Calculated properties

## hexagonal Au5Eu (space group P6/mmm)
PBEsol results
DOS near E_F (about ±0.4 eV): 1.550 states/eV per atom
spin polarisation in the vicinity of the Fermi level: 78.51 %
max. atomic spin moment m_s: 6.806 Bohr magnetons
experiment: ordered moment = 7 μB (single crystal, for Eu, 2 K, saturation magnetisation)

## tetragonal Sn2Pt9Co (space group P4/mmm), neutral cobalt-on-tin antisite defect (Co_Sn), 24-atom cell, from the pure elements
PBEsol results
remark: not the ground state
defect formation energy: 1.81 eV

## LaScNiS3 (space group P21/m), (010) surface, 5.6 Å film
r2SCAN results
electron affinity (EA): 3.69 eV

## SnSb3 (space group R-3m), (10-11) surface, 12.3 Å film
HSE06 results
remark: doubtful: it includes the strain energy of another functional's geometry
E_surf: 0.30 J m⁻²

## hexagonal AlInV4C2 (space group P-6m2), silicon at the indium position (Si_In), 1 in 4
PBEsol results
DOS near E_F (about ±0.4 eV): 0.593 states/eV per atom

## tetragonal V2Ti2GeSi (space group P4mm), niobium at the vanadium position (Nb_V), 1 in 8
PET-OMat-S (machine-learned potential) results
substitution energy E_sub: 0.37 eV

## monoclinic SnPb4S4Se (space group C2/m), neutral missing lead atom (v_Pb) (next to 6 S), 30-atom cell
HSE06 results
calculated largest spacing between adjacent energy levels near the Fermi level: 0.545 eV
calculated energy gap between occupied and unoccupied states: 0.000 eV

## (11-20) hexagonal ordered Hf0.5Zr0.5N surface (space group P63/mmc), 7.9 Å film
HSE06 results
remark: doubtful: it includes the strain energy of another functional's geometry
E_surf: 2.73 J m⁻²

## (101) tetragonal Fe4NbHf5 surface (space group P4/mmm), 6.1 Å film
r2SCAN results
workfunction: 3.99 eV

## magnetite (iron(II,III) oxide) (space group Fd-3m), lead at the iron position (Pb_Fe) (4-fold site), 4.17% Pb
HSE03 results
total spin moment per cell: 108 Bohr magnetons
max. atomic spin moment m_s: 4.002 Bohr magnetons

## tetragonal AlZr4As (space group P4/mcc), neutral missing zirconium atom (v_Zr), 24-atom cell
LDA results
DOS near E_F (about ±0.4 eV): 0.883 states/eV per atom

## (100) tetragonal VZn2AcN4 surface (space group I-42m), 8.0 Å film
HSE06 results
mean nearest-neighbour distance: 1.949 angstrom
height difference between the highest and lowest nuclei in the film: 7.404 angstrom
minimum distance between any two atoms: 1.783 angstrom

## orthorhombic SnAg3Se4 (space group Fmm2)
PBEsol results
mean atomic volume: 26.3 Å3/atom

## monoclinic LuLa3O6 (space group Cm)
r2SCAN results
CBM effective mass: 1.57 m₀

## trigonal Al6P2AsSb3 (space group P3m1), tin at the antimony position (Sn_Sb) (site 1 of 3), 1 in 12
rSCAN results
remark: doubtful: the moment doesn't fit the electron count, so bands are partly filled on this k-mesh
calculated energy gap between occupied and unoccupied states: 0.000 eV

## (110) tetragonal Pt2FeW surface (space group P4/mmm), 7.7 Å film
EAM (force field) results
E_surf: 2.40 J m⁻²